Simulation summary

Compound & Symmetry & System & Functional & Remark & Result & experimental value \\
\hline
CuHgI₃ (copper mercury iodide) & C222₁ & - & r2SCAN+rVV10 & - & rigidity modulus 8 GPa; E 22 GPa & - \\
Na₂LaAcO₂N₂H₂ & C2/m & - & PBE0 & - & calculated minimum direct band gap 4.07 eV; density 5.26 g/cm3; energy relative to the most stable decomposition products 44 meV/atom & - \\
NaOH·H2O & P21/c & - & DFT (r2SCAN) & - & V/N 9 Å³ per atom & - \\
Li2Ba2SrCaSi2N6 & C2/c & - & r2SCAN+U ΔSCF, scaled to measurement & - & est. first 4f-to-5d transition energy of Ce(III) in absorption 1.49 eV & - \\
Nb₆W₅Pd intermetallic & P4/mmm & - & DFT (r2SCAN) & - & total magnetic moment per atom 0.0 μB/atom & - \\
ReGaSi (rhenium gallium silicide) & Fdd2 & - & DFT (r2SCAN) & - & density 11.56 g/cm3; energy relative to the most stable decomposition products 140 meV/atom; cohesive energy per atom 5.20 eV per atom & - \\
Ti2Pt3AuAl14 & I4/mmm & - & DFT (r2SCAN) & - & calculated band gap E_g 0.0 eV & - \\
CuCr₂O₇ (copper chromium oxide) & P2₁ & - & r2SCAN+U+rVV10 & the magnetic order is undecided & maximum local magnetic moment 0.71 Bohr magnetons; magnetisation μ_0M 0.08 T; FM stabilisation energy against the most favourable competing order 0.0 meV per magnetic atom & - \\
ZrAs2O7 & P-1 & interstitial He & DFT (r2SCAN) & - & difference in total cell magnetic moment (with minus without one interstitial He atom) 0.00 Bohr magnetons & - \\
Co₂FeSi (cobalt iron silicide) & F-43m & (110)-oriented surface & DFT (r2SCAN) & - & WF 4.8 eV & - \\
In₃SbAs₂ & Cmc2₁ & - & r2SCAN+rVV10 & - & rigidity modulus 26 GPa; E 67 GPa & - \\
La4V3SiO16 & P-4m2 & - & r2SCAN+U & the magnetic order is undecided & total magnetic moment per atom 0.0 μB/atom & - \\
Hg₂Zn₂Sn₃GeP₈ & P-4 & - & r2SCAN+rVV10 & - & total magnetic moment per atom 0.0 μB/atom & - \\
(111)-oriented CrB-type ThIr surface & - & - & DFT (r2SCAN) & - & WF 3.4 eV & - \\
NiAu7In & P312 & - & DFT (r2SCAN) & - & rigidity modulus 22 GPa; E 63 GPa & - \\
Li₃SbTe₃ & P2₁3 & - & r2SCAN+D4 & - & V/N 27 Å³ per atom & - \\
Ge4Te3S & P2/c & - & hybrid DFT (HSE06) & - & calculated minimum direct band gap 0.75 eV; calculated band gap including spin-orbit coupling 0.64 eV & - \\
Ba₂Ta₂O₇ (barium tantalum oxide) & Cmcm & - & hybrid DFT (HSE06) & - & V/N 15 Å³ per atom & - \\
YBi₂ScO₈ (yttrium bismuth scandium oxide) & P2/c & (21-1)-oriented surface & r2SCAN+rVV10 & - & semilocal EA 6.07 eV; ionization potential (semilocal DFT) 7.60 eV & - \\
Ni₂Ge (nickel germanide) & P6₃/mmc & - & DFT (r2SCAN) & - & enthalpy of formation -0.2 eV per atom & Ni2Ge (Pnma): formation enthalpy = -110.1 kJ/mol \\
Ti₃O₄ (titanium oxide) & Pmmm & - & r2SCAN+U & - & bulk modulus B_0 172 GPa & - \\
NiPdP₄ (nickel palladium phosphide) & P-1 & - & r2SCAN+D4 & - & V/N 16 Å³ per atom & - \\
(0001)-oriented Na₂Sn(OH)₆ surface & R-3 & - & DFT (r2SCAN) & - & IP 5.8 eV & - \\
V3F14 & P21/c & - & r2SCAN+rVV10 & - & enthalpy of formation -3.0 eV per atom & - \\
SiTe2 & I213 & - & r2SCAN+rVV10 & - & total magnetic moment per atom 0.0 μB/atom & - \\
MoS₃ (molybdenum sulfide) & Ama2 & (031)-oriented surface & r2SCAN+rVV10 & - & surface energy 0.2 J m-2 & - \\
YbAl₃ intermetallic & P6₃/mmc & - & DFT (r2SCAN) & - & rigidity modulus 50 GPa; E 122 GPa & YbAl3 (Pm-3m): shear modulus = 73.6 GPa (polycrystal, 295 K, resonant ultrasound spectroscopy), Young's modulus = 174 GPa (polycrystal, 295 K, resonant ultrasound spectroscopy) \\
BaSi₂S₅ & R-3c & - & DFT (r2SCAN) & - & density 2.90 g/cm3; energy relative to the most stable decomposition products -28 meV/atom; cohesive energy per atom 4.55 eV per atom & - \\
Ni3GeV4O16 & P-1 & - & r2SCAN+U & - & rigidity modulus 60 GPa; E 150 GPa & - \\
Cs4Mg3GeI12 & R-3m & (01-12) surface & r2SCAN+rVV10 & - & IP 5.6 eV & - \\
hexagonal GeSb2Te4 & R-3m & - & r2SCAN+D4 & - & density 6.29 g/cm3 & density = 6.467 g/cm³ (stable, layered, calculated from lattice parameters) \\
cristobalite SiO₂ & P4₁2₁2 & - & hybrid DFT (HSE06) & - & calculated minimum direct band gap 7.51 eV & SiO2 (P42/mnm): optical gap = 8.75 eV (single crystal, 290 K, optical absorption threshold) \\